Within r2SCAN, In5AlP6 [Cm, #8] (uniaxial strain ε = +3% along [001]) is found to have a cell length a of 13.63 Å, a b of 4.079 Å, a length of lattice vector c of 12.02 Å, a crystal density of 4.357 g cm⁻³, an average nearest-neighbor distance of 2.497 Å and a shortest Al nearest-neighbour distance of 2.383 Å.
Within PBEsol, AgPdSn [I4/mmm, #139] (fixed AgAuSn cell) is found to have an average nearest-neighbor distance of 2.743 Å and a mean distance between the palladium site and the 9 closest atoms of 2.864 Å.
Within PBE, Ti2Mo5CrN8 [P3m1, #156] (biaxially strained by +2% in the (0001) plane) is found to have a DOS near E_F (about ±0.4 eV) of 0.571 states/eV per atom, an energy difference ΔE with respect to the unstrained lattice of 14.03 meV per atom and a direction-averaged in-plane stress σ_ip (positive for tension) of 11.17 GPa.
cubic gallium nitride was studied in GFN1-xTB (tight binding), where its compression modulus equals 97 GPa. When GaN (hexagonal, P63mc) is measured, the bulk modulus is 188 GPa.
A nanosheet of SnBi2Te4 was studied in PBE, where its VBM depth below vacuum equals 5.14 eV.
Within PBEsol, TaWIr2 [P4/mmm] is found to have a formation energy per atom of -0.44 eV atom⁻¹.
Within PBEsol, KAlTe2 [I4/mcm, #140] is found to have a total (electronic + ionic) dielectric constant of 9.8.
Within rev-vdW-DF2, h-BN [P63/mmc] (-1.6% uniaxial strain along [0001]) (remark: without LO-TO splitting) is found to have a highest Γ-point phonon frequency of 1346 cm⁻¹. Experiment gives unstrained BN (hexagonal, AA' stacking, P63/mmc) a highest zone-centre phonon of 1366 cm⁻¹ (Raman spectroscopy).
AlBN2 [Amm2] (at 1 GPa) was studied in LDA, where its theoretical minimum direct energy gap equals 2.650 eV.
Within SevenNet-l3i5 (machine-learned potential), cobalt(II) telluride (CoTe) [P63/mmc, #194] is found to have a volume of 17.5 Å³ per atom.
TaNbCN [P3m1, #156] (uniaxial strain ε = -2.4% along [0001]) was studied in AM05, where its DOS near E_F (about ±0.2 eV) equals 0.495 states/eV per atom and its mean magnitude of the group velocity on the Fermi surface equals 3.857 10⁵ m/s.
W3Re [P2/m, #10] was studied in PET-MAD-S 1.6 (machine-learned potential), where its formation energy per atom equals 0.03 eV atom⁻¹.
Li5Ag3MnO6 [Cc, #9] was studied in PBE+U, where its total magnetic moment per atom equals 0.20 μ_B/atom.
tin ditelluride (SnTe2) [P-3m1, #164] was studied in r2SCAN, where its DOS near E_F (about ±0.2 eV) equals 0.495 states/eV per atom and its mean magnitude of the group velocity on the Fermi surface equals 9.411 10⁵ m/s.
Within rev-vdW-DF2, rocksalt cadmium selenide is found to have a formation energy per atom of -0.49 eV atom⁻¹. Measurements on CdSe (P63mc) find a formation enthalpy of -144 kJ/mol (at 298 K, from vapour pressures and emf measurements).
wurtzite SiGe [P63mc] was studied in GW (G0W0@PBE), where its theoretical minimum direct energy gap equals 0.774 eV.